Computed values

Q: What does r2SCAN meta-GGA give for MoWIrPt5 (Amm2) (1 + 1 superlattice)?
A: The near-Fermi-level density of states (DOS, window half-width ≈ 0.4 eV) is 0.742 states/eV per atom.

Task: estimate the DFT (PBEsol) result for Hf2OsIn3 (P63/mmc).
Answer: near-Fermi-level density of states (DOS, window half-width ≈ 0.4 eV) 0.658 states/eV per atom, Voigt–Reuss–Hill shear modulus 65.61 GPa, E_VRH 170.5 GPa, c11 205.8 GPa, c12 110.4 GPa and c13 96.03 GPa

Task: estimate the DFT (PBEsol) result for Mo2Ni3Pt3 (R-3m) (2 + 2 superlattice).
Answer: near-Fermi-level density of states (DOS, window half-width ≈ 0.4 eV) 1.318 states/eV per atom

Task: estimate the PBEsol+SOC result for MnCu2Ag2ZnAl2 (P4mm) (1 + 1 superlattice).
Answer: near-Fermi-level density of states (DOS, window half-width ≈ 0.4 eV) 0.369 states/eV per atom, max. atomic spin moment ms 3.386 μB and max. abs. orbital moment on a single atom 0.002 μB

Q: What does r2SCAN meta-GGA give for LaZrCo2SiGe (P2/m) (1 + 1 superlattice)?
A: The near-Fermi-level density of states (DOS, window half-width ≈ 0.4 eV) is 0.647 states/eV per atom.

Q: What does DFT-LDA give for VPt2Ga (P63/mmc)?
A: The near-Fermi-level density of states (DOS, window half-width ≈ 0.4 eV) is 1.219 states/eV per atom, the spin polarisation in the vicinity of the Fermi level is 3.71 % and the max. atomic spin moment ms is 0.056 μB.

Q: What does HSE06 hybrid DFT give for InSn (P4/nmm) (4 + 4 superlattice)?
A: The near-Fermi-level density of states (DOS, window half-width ≈ 0.4 eV) is 0.441 states/eV per atom.

Q: What does DFT (PBEsol) give for L10 NiPt (P4/mmm)?
A: The near-Fermi-level density of states (DOS, window half-width ≈ 0.4 eV) is 1.518 states/eV per atom, the spin polarisation in the vicinity of the Fermi level is -32.71 % and the max. atomic spin moment ms is 0.683 μB.
Measurements on Ni0.5Pt0.5 (alloy, Fm-3m) find an ordered moment of 0.28 μB (for Ni, magnetic diffuse neutron scattering).

Q: What does r2SCAN meta-GGA give for ZrNbCN (Pmma)?
A: The near-Fermi-level density of states (DOS, window half-width ≈ 0.4 eV) is 0.280 states/eV per atom.

Task: estimate the LAK result for LaAg2AlIn (P4/mmm) (2 + 2 superlattice).
Answer: near-Fermi-level density of states (DOS, window half-width ≈ 0.4 eV) 0.569 states/eV per atom

Q: What does v2-sregTM give for ordered LaPdGa2Si0.5Ge0.5 (Pmn21) (2 + 2 superlattice)?
A: The near-Fermi-level density of states (DOS, window half-width ≈ 0.4 eV) is 0.289 states/eV per atom.

Task: estimate the AM05 result for Li2LaYCu4P4 (P-3m1) (1 + 1 superlattice).
Answer: near-Fermi-level density of states (DOS, window half-width ≈ 0.4 eV) 0.102 states/eV per atom